DFT results

ZrNi2In5 (I4/mmm, tetragonal), ε_biax = +1% in the (001) plane
functional: r²SCAN
strain normal to the (001) plane: -0.931 %

scandium disilicide (P6/mmm, hexagonal)
functional: PET-OMat-S (machine-learned potential)
energy relative to the Cmcm structure: 152.0 meV/atom

KAgCl3 (C2/c, monoclinic)
functional: r²SCAN
density: 3.040 g/cm³
mean distance to the nearest neighbour: 2.528 Å
lattice constant a: 15.65 Å
lattice constant b: 4.264 Å
lattice constant c: 9.879 Å
β of the conventional cell: 122.9 °

LaY2RhPd2Al3 (Amm2, orthorhombic), lattice fixed to that of LaY2RhPd2Sn3
functional: mBEEF
density of states within about 0.2 eV of the Fermi level: 0.714 states/eV per atom

La2Ru3CoIn4 (P-4m2, tetragonal)
functional: optB88-vdW
remark: doubtful: it includes the strain energy of another functional's geometry
formation energy: -0.02 eV per atom

cotunnite HfO2 (Pnma), +1% uniaxial strain along [010]
functional: WC
calculated band gap: 3.45 eV
experiment: unstrained HfO2 (monoclinic, P21/c): band gap 5.8 eV

In2Ga2AsSb3 (P3m1, trigonal)
functional: GGA-PBEsol
volume: 30.1 Å³ per atom

AgInSn (F-43m, cubic)
functional: vdW-DF3-opt1
volume: 25.2 Å³ per atom

Ge3Si4C3 (Cm, monoclinic), ε_biax = +1.5% in the (100) plane
functional: HSE
density of states within about 0.2 eV of the Fermi level: 0.069 states/eV per atom
energy relative to the unstrained cell: 4.335 meV/atom
mean in-plane stress, positive in tension: 2.983 GPa

MnRu4Sn3 (I4/mmm, tetragonal)
functional: r²SCAN
volume: 15.7 Å³ per atom

Ca2RuIrO6 (C2/m, monoclinic)
functional: mBEEF
density of states within about 0.2 eV of the Fermi level: 0.395 states/eV per atom
spin polarisation near the Fermi level: -9.63 %
largest spin moment on one atom: 1.362 μB

krypton (R-3m, rhombohedral), external pressure of 8 GPa
functional: HSE06+D3
volume: 29.0 Å³ per atom

potassium hexaiodotellurate (I4/m, tetragonal)
functional: GGA-PBEsol
formation energy: -0.95 eV per atom

Sr2Ge3Se8 (C2/m, monoclinic)
functional: MGGAC
calculated band gap: 0.55 eV

MgScTa (I4mm, tetragonal)
functional: MACE-MPA-0 (machine-learned potential)
volume: 20.8 Å³ per atom

Tl2LiAgBr2Cl2 (Pmm2, orthorhombic), lattice fixed to that of Cs2LiAgBr2Cl2
functional: r²SCAN
median energy of the optical transitions: 6.639 eV

Nb2TiTa2C5 (R3m, rhombohedral), external pressure of 2 GPa
functional: GGA-PBEsol
density of states within about 0.2 eV of the Fermi level: 0.305 states/eV per atom

NiAs-type IrSn (P63/mmc), at 12 GPa
functional: GGA-PBEsol
volume: 18.0 Å³ per atom
experiment: IrSn (P63/mmc) at ambient pressure: volume 19.05 Å³/atom (diffraction)

Sr3Ni2O5 (Cmmm)
functional: GGA-PBEsol
density of states within about 0.2 eV of the Fermi level: 0.584 states/eV per atom
spin polarisation near the Fermi level: -54.49 %
largest spin moment on one atom: 0.294 μB

Mg2ZnGe2O7 (P-421m, tetragonal)
functional: MACE-MPA-0 (machine-learned potential)
remark: without LO-TO splitting
highest zone-center phonon frequency: 792 cm⁻¹

NiPtCuAl5 (P4mm, tetragonal)
functional: GGA-PBEsol
calculated band gap: 0.00 eV

La2RhIn4Pb2 (I4/mmm, tetragonal), lattice fixed to that of La2RhIn4Ge2
functional: HSE
density of states within about 0.2 eV of the Fermi level: 0.270 states/eV per atom

IrPd2Ge4 (P-1, triclinic)
functional: r2SCAN+rVV10
density of states within about 0.2 eV of the Fermi level: 0.301 states/eV per atom

HfSi2O6 (C2, monoclinic), lattice fixed to that of TiSi2O6
functional: r²SCAN
calculated band gap: 5.94 eV

Co2LiSi (Fm-3m)
functional: vdW-DF
density of states within about 0.2 eV of the Fermi level: 0.613 states/eV per atom
mean Fermi velocity: 3.702 10⁵ m/s

BaPbUCoO6 (I-4m2, tetragonal)
functional: HSE
remark: doubtful: the run may have ended in a false, metastable or unconverged electronic or spin state
calculated band gap: 3.27 eV

disilicon dinitride oxide (Cmc21, orthorhombic)
functional: GGA-PBEsol
static dielectric constant: 6.2
experiment: static permittivity 4.8 (ceramic, at 10 GHz)

ordered Al0.75Ga0.25O (C2, monoclinic), ε_biax = +1% in the (001) plane
functional: HSE
longest distance from Al to its first shell of neighbours: 2.015 Å
strain normal to the (001) plane: -0.092 %

Ge3P4 (P-43m, cubic)
functional: PBEsol+D3
volume: 19.5 Å³ per atom

C8H10P2 (P21/c), at 4 GPa
functional: r2SCAN+D3(BJ)
remark: doubtful
hole mass (harmonic mean over directions): 2.237 m_e

Pt5Cu3 (Cmmm, orthorhombic)
functional: MACE-MPA-0 (machine-learned potential)
formation energy: -0.12 eV per atom

Cu3AgGa5 (I-4m2, tetragonal)
functional: GGA-PBEsol
remark: doubtful
density of states within about 0.2 eV of the Fermi level: 0.300 states/eV per atom